With GGA-PBE, we obtain for a (111)-oriented surface of B32 CdLi (d_slab = 3.9 Å) (remark: doubtful: the k-mesh, or the interpolation on it, may be too coarse) a work function of 3.0 eV.
With PET-MAD-S 1.6 (machine-learned potential), we obtain for a (010)-oriented surface of GeSi3 (Imm2, orthorhombic) (6.4 Å layer with hydrogen surface passivation) a surface energy relative to the bulk and H2 molecules of 0.261 J/m².
In the lab, undoped Al2O5Si (kyanite, P-1) shows a band gap of 9.4 eV (300 K, normal-incidence specular reflectance). Calculations on Al-site Pb (site 3 of 4) in kyanite (Al2O5Si) (1-in-8 replacement) with HSEsol (remark: doubtful: a missing or small moment may come from starting with too little spin, or none) yield a calculated widest gap near the Fermi level of 3.909 eV, a calculated gap between filled and empty levels of 0.000 eV, a net spin moment of the cell of 0.000 μB and a largest spin moment on one atom of 0.000 μB.
With rSCAN, we obtain for the (010) surface of Ge2Sc2SeTe4 (Cm) (11.5 Å film) (remark: doubtful: it includes the strain energy of another functional's geometry) a surface energy of 0.2 J/m2.
Calculations on MgPbSe3Sn3Te2 (Cm, monoclinic) with GGA-PBE (remark: doubtful: the cell and its end members may not have kept one structure) yield an energy of mixing from MgPb4Se3Te2 and MgSn4Se3Te2 in the Cm structure of -1.670 meV/atom.
With PBE+D3(BJ), we obtain for a sheet of VSn2PtS8 (P2) (2 layers) a spin polarisation near the Fermi level of 99.16 % and a largest spin moment on one atom of 1.002 μB.
With GGA-PBE, we obtain for Ce2O6Zr (P-3m1, trigonal) a lattice constant a of 3.801 Å, a lattice constant c of 9.193 Å, a density of 6.750 g/cm³, a mean distance to the nearest neighbour of 2.266 Å and a shortest distance between two atoms of 2.157 Å.
As measured, Ca3NAs (Pnma) has a volume of 21.59 Å³/atom (diffraction). Calculations on Ca3NAs (Pnma) with PET-MAD-S 1.6 (machine-learned potential) yield a volume of 21 Å³/atom.
With PET-OMAD-S (machine-learned potential), we obtain for the (110) surface of CsKS (F-43m) (10.9 Å film) a surface energy of 0.2 J/m2.
With LDA, we obtain for an isolated sheet of I3In2Tl an energy of mixing from InI and TlI as such sheets of 0.148 meV/atom.
With rev-vdW-DF2, we obtain for Mo2S3Te (P3m1, trigonal) a calculated widest gap near the Fermi level of 0.297 eV and a calculated gap between filled and empty levels of 0.297 eV.
With HSE06, we obtain for an isolated sheet of S2W a calculated widest gap near the Fermi level of 2.574 eV and a calculated gap between filled and empty levels of 2.574 eV.
With LDA+U, we obtain for PdPt2Co3O6 (C2/m) (remark: doubtful: it includes the strain energy of another functional's geometry) an energy of mixing from PdCoO2 and PtCoO2 in the R-3m structure of 1.953 meV/atom.
With LDA, we obtain for a slab model of the (10-10) surface of CdNiSn2 (roughly 7 angstroms thick, using the ordered phase's crystallographic axes, outermost tin atoms replaced by lead) a density of states within about 0.2 eV of the Fermi level of 0.681 states/eV per atom.
Calculations on Si-site Sn (site 1 of 3) in Fe2GeSi (P-6m2, hexagonal) (1-in-9 replacement) with GGA-PBEsol yield a lattice constant a of 4.879 Å, a lattice constant c of 7.810 Å, a mean distance from the doped site to its 6 nearest neighbours of 2.506 Å and a change in volume per atom of 2.144 %.
With GGA-PBE, we obtain for a (100)-oriented surface of ThCr2Si2-type As2BaPd2 (I4/mmm, tetragonal) (d_slab = 4.5 Å) a mean distance to the nearest neighbour of 2.632 Å, a distance between the film's outermost nuclei of 2.428 Å and a shortest distance between two atoms of 2.515 Å.
Calculations on Ta-site Hf in ferroelectric LiO3Ta (25% Hf doping) with PBE0 yield a calculated gap between filled and empty levels of 0.000 eV, a net spin moment of the cell of 1 μB and a largest spin moment on one atom of 0.283 μB.
Calculations on an isolated sheet of B2NP with PBE+D4 (remark: doubtful: the cell and its end members may not have kept one structure) yield an energy of mixing from BN and BP as such sheets of 403.6 meV/atom.
With r2SCAN+rVV10, we obtain for N-site C in Li2MnN2 (P-3m1, trigonal) (4.17% C doping) a net spin moment of the cell of 35 μB and a largest spin moment on one atom of 2.967 μB.
Calculations on a (001)-oriented surface of Al3Cu2Ni2 (C2/m, monoclinic) (d_slab = 17.6 Å) with LDA yield a density of states within about 0.2 eV of the Fermi level of 0.390 states/eV per atom.
With LDA, we obtain for a (010)-oriented surface of AlAs5Ga4 (Cm, monoclinic) (d_slab = 8.0 Å) an electron affinity of 4.3 eV.
When undoped SiO2 (phase not stated) is measured, the band gap is 9.0 eV (indirect). Calculations on As substituting for O (site 2 of 3) in orthorhombic tridymite (SiO2) (C2221) (4.17% As) with HSE06@PBE yield a calculated widest gap near the Fermi level of 2.492 eV, a calculated gap between filled and empty levels of 2.410 eV, a net spin moment of the cell of 1 μB and a largest spin moment on one atom of 0.321 μB.
With GGA-PBE, we obtain for Mn2HgSn (Pmmm) a lattice constant a of 3.111 Å, a lattice constant b of 3.790 Å and a lattice constant c of 6.119 Å.
As measured, Ge4Li9 (Cmcm) has a volume of 16.61 Å³/atom (diffraction). Calculations on Ge4Li9 (P63/mmc, hexagonal) with PET-OMat-S (machine-learned potential) yield a volume of 16 Å³/atom.
With rev-vdW-DF2, we obtain for Se-site Cl (site 1 of 4) in MoNbSe8W2 (Pmm2, orthorhombic) (1-in-16 replacement) a density of states within about 0.4 eV of the Fermi level of 0.299 states/eV per atom.
Calculations on MoNbS4 (C2/m, monoclinic) with PBE+D3(BJ) yield a lattice constant a of 24.39 Å, a lattice constant b of 3.232 Å, a lattice constant c of 5.603 Å, a density of 4.897 g/cm³, a mean distance to the nearest neighbour of 2.416 Å and a β of the conventional cell of 103.1 °.
With GGA-PBE, we obtain for a (11-20)-oriented surface of CdMnSSe (R3m, rhombohedral) (d_slab = 7.6 Å) (remark: not the ground state) a density of states within about 0.2 eV of the Fermi level of 0.150 states/eV per atom, a spin polarisation near the Fermi level of -0.89 % and a largest spin moment on one atom of 4.056 μB.
Calculations on a (010)-oriented surface of Ca2O4Pb (Pbam, orthorhombic) (d_slab = 9.7 Å) with r²SCAN yield a calculated smallest direct gap of 2.266 eV.
Calculations on N-site S (next to 3 Hf and 3 Zr) in HfN3TiZr (P3m1, trigonal) (16.7% S doping) with r²SCAN yield a density of states within about 0.4 eV of the Fermi level of 0.338 states/eV per atom.
With WC, we obtain for AsCl2K4Na4P (Pm, monoclinic) an energy of formation of -0.9 eV/atom.
Calculations on an isolated sheet of FePSe3 (R-3, rhombohedral) (N = 2 layers) with PBE+D3(BJ) (remark: doubtful) yield a mean distance to the nearest neighbour of 2.284 Å, a height between the outermost atoms of 8.618 Å and a mean spacing of the layers of 5.663 Å.
Calculations on a (11-20)-oriented surface of BiLi2NbO6 (R-3, rhombohedral) (d_slab = 10.4 Å) with GGA-PBEsol yield a mean distance to the nearest neighbour of 1.945 Å, a distance between the film's outermost nuclei of 9.713 Å and a shortest distance between two atoms of 1.767 Å.